Simulation summary

- trirutile Ta2VO6: OFR2 (remark: not the ground state) max. atomic spin moment ms 2.356 μB
- triclinic CuTa2O6 (P-1): r²SCAN+D3(BJ)-ATM (remark: not the ground state) max. atomic spin moment ms 0.704 μB
- monoclinic Hf2MoO6 (C2/m): EV93 max. atomic spin moment ms 1.794 μB
- monoclinic NiWO4 (P2/c): r²SCAN-L (remark: not the ground state) max. atomic spin moment ms 1.611 μB; vs experiment: ordered moment = 2.25 μB (single crystal, for Ni, single-crystal neutron diffraction)
- Cd4FeOSe4 (I-4): HSE max. atomic spin moment ms 3.529 μB
- orthorhombic La4SbN2 (Cmcm), Pr incorporated on the La sublattice (Pr(La)) (4-fold site), dopant: Pr, 12.5%: mTASK max. atomic spin moment ms 2.276 μB
- cubic In15PdSb16 (I-43m): TM (remark: doubtful) max. atomic spin moment ms 0.014 μB
- tetragonal Ti4MnAu3 (P4/mmm): r²SCAN (remark: doubtful) max. atomic spin moment ms 0.887 μB
- rhombohedral Ca4N2ClI (R-3m), C incorporated on the N sublattice (C(N)), sublattice concentration 1/8: HSE (remark: doubtful: differences from other cells or methods may come from unequal k-meshes, smearings or other settings) max. atomic spin moment ms 0.382 μB
- MgVO3 (Cmcm): DFT-LDA max. atomic spin moment ms 1.102 μB
- orthorhombic ScNiNO (Pmmm): r²SCAN max. atomic spin moment ms 1.526 μB
- VSn2PtS8 (Cm), sheet, 2 layers: rVV10 max. atomic spin moment ms 1.029 μB